C11: calculated and measured

### ZnAl2O4 spinel (Fd-3m)
| source | value | notes |
|---|---|---|
| PBE0 | 305 GPa | calculated |
| r2SCAN meta-GGA | 306 GPa | calculated |
| DFT-LDA | 314 GPa | calculated |
| expt. | 295 GPa | spinel, single crystal, 298 K, Brillouin scattering |

### hcp Hf (P63/mmc)
| source | value | notes |
|---|---|---|
| DFT-LDA | 193 GPa | calculated |
| r2SCAN meta-GGA | 192 GPa | calculated |
| GGA-PBE | 181 GPa | calculated |
| expt. | 188.1 GPa | hexagonal, single crystal, 298 K |

### T2-Mo5SiB2
| source | value | notes |
|---|---|---|
| r2SCAN meta-GGA | 501 GPa | calculated |
| expt. | 480 GPa | single crystal |

### YAB (YAl3(BO3)4) (R32)
| source | value | notes |
|---|---|---|
| GGA-PBEsol | 397 GPa | calculated |
| B3LYP | 404 GPa | calculated |
| DFT-LDA | 419 GPa | calculated |
| expt. | 404.7 GPa | 295 K, ultrasonic pulse-echo |

### beta-PbF2
| source | value | notes |
|---|---|---|
| GGA-PBEsol | 113.1 GPa | calculated |
| HSE06 hybrid DFT | 110 GPa | calculated |
| GGA-PBE | 103.3 GPa | calculated |
| expt. | 88.8 GPa | cubic, single crystal, 300 K |
| expt. | 96.08 GPa | single crystal, single-crystal elastic measurement |
| expt. | 91 GPa | cubic |
| expt. | 96.1 GPa | at room temperature |

### fluorite-type CoSi2
| source | value | notes |
|---|---|---|
| r2SCAN meta-GGA | 270 GPa | calculated |
| DFT-LDA | 274.3 GPa | calculated |
| PW91 | 230.3 GPa | calculated |
| expt. | 225 GPa | single crystal, 298 K, ultrasonic |

### corundum-type V2O3
| source | value | notes |
|---|---|---|
| GGA-PBEsol | 367 GPa | calculated |
| r2SCAN meta-GGA | 301 GPa | calculated |
| GGA-PBE | 298 GPa | calculated |
| expt. | 265 GPa | high-temperature metallic phase, 298 K |
| expt. | 216 GPa | trigonal, single crystal, 293 K, ultrasonic |
| expt. | 256 GPa | high-temperature metallic phase, 273 K |

### Ba-I
| source | value | notes |
|---|---|---|
| HSE06 hybrid DFT | 11.3 GPa | calculated |
| DFT-LDA | 14.02 GPa | calculated |
| optB88-vdW | 8.72 GPa | calculated |
| expt. | 12.6 GPa | single crystal |

### Ag (Fm-3m)
| source | value | notes |
|---|---|---|
| GGA-PBEsol | 144 GPa | calculated |
| GGA-PBE | 111.2 GPa | calculated |
| r2SCAN meta-GGA | 125.4 GPa | calculated |
| expt. | 124 GPa | single crystal, 300 K |

### UBe13 (Fm-3c)
| source | value | notes |
|---|---|---|
| r2SCAN meta-GGA | 305 GPa | calculated |
| expt. | 265 GPa | 298 K, inelastic neutron scattering |

### PbFCl-type SrClF
| source | value | notes |
|---|---|---|
| GGA-PBE | 81.66 GPa | calculated |
| GGA-PBEsol | 92.82 GPa | calculated |
| PBE0 | 88.7 GPa | calculated |
| expt. | 93.8 GPa | ultrasonic and Brillouin scattering |

### Nd3Ga5O12 (Ia-3d)
| source | value | notes |
|---|---|---|
| r2SCAN meta-GGA | 281 GPa | calculated |
| expt. | 277.81 GPa | garnet, single crystal, 293 K |

### CsCl-type YCu
| source | value | notes |
|---|---|---|
| GGA-PBEsol | 123.6 GPa | calculated |
| r2SCAN meta-GGA | 123.5 GPa | calculated |
| GGA-PBE | 114.1 GPa | calculated |
| expt. | 113.4 GPa | 300 K, experiment quoted from Morris et al. 2004 |
| expt. | 116 GPa | - |

### FeGe2 (I4/mcm)
| source | value | notes |
|---|---|---|
| r2SCAN meta-GGA | 277 GPa | calculated |
| expt. | 244.4 GPa | single crystal, 293 K |

### NdB6 (Pm-3m)
| source | value | notes |
|---|---|---|
| GGA-PBEsol | 477.1 GPa | calculated |
| HSE06 hybrid DFT | 490 GPa | calculated |
| r2SCAN meta-GGA | 485 GPa | calculated |
| expt. | 469 GPa | single crystal, 200 K, ultrasonic |

### Be3Al2Si6O18 (P6/mcc)
| source | value | notes |
|---|---|---|
| GGA-PBEsol | 291 GPa | calculated |
| PBE0 | 313 GPa | calculated |
| r2SCAN meta-GGA | 313 GPa | calculated |
| expt. | 287.3 GPa | beryl, single crystal, 298 K, sample II |
| expt. | 278.1 GPa | beryl, single crystal, 298 K |
| expt. | 290 GPa | beryl |